When ThNI [No. 129] is calculated with r²SCAN+rVV10, the magnetic moment is 0.00 μB/atom. When calcite-type AlBO₃ is calculated with r²SCAN+D4, the magnetic moment is 0.00 μB/atom. When Rb2S3 [Cmc21] is calculated with r²SCAN+rVV10, the magnetic moment is 0.00 μB/atom. We ran r²SCAN+rVV10 on MnGeTe2 [P4/nmm] and found that its magnetic moment is 0.00 μB/atom. We ran DFT (r2SCAN) on CuRuMn₄ [No. 129] and found that its magnetic moment is 0.00 μB/atom. When Cd₃KCs₂As₃ [No. 193] is calculated with r²SCAN+rVV10, the magnetic moment is 0.00 μB/atom. When BeNi₆P₂ [No. 189] is calculated with DFT (r2SCAN), the magnetic moment is 0.00 μB/atom. When AcCsSiS₄ [No. 19] is calculated with HSEsol, the magnetic moment is 0.00 μB/atom. We ran DFT (r2SCAN) on V₂Cr₂N₅ [No. 139] and found that its magnetic moment is 0.10 μB/atom. We ran r²SCAN+rVV10 on Sr₂H₂S₃O₁₂ [No. 15] and found that its magnetic moment is 0.00 μB/atom. When VLiK₂S₄ [No. 70] is calculated with r²SCAN+rVV10, the magnetic moment is 0.00 μB/atom. When Na2Cd3Pb [P63/mmc] is calculated with DFT (r2SCAN), the magnetic moment is 0.00 μB/atom. When Cr₇Cs₂S₈ [No. 12] is calculated with DFT (r2SCAN), the magnetic moment is 0.71 μB/atom. We ran hybrid DFT (HSE06) on RbAgCuCl3 [P21] and found that its magnetic moment is 0.00 μB/atom. When SnRuCe [No. 12] is calculated with DFT (r2SCAN), the magnetic moment is 0.00 μB/atom. Experiment gives it a saturation moment per atom of 0.2367 μB (monoclinic CeCoAl-type 3c superstructure, single crystal, along c, 1.8 K, vibrating sample magnetometry). When KCdAu₃C₆N₆ [No. 149] is calculated with r²SCANh, the magnetic moment is 0.00 μB/atom.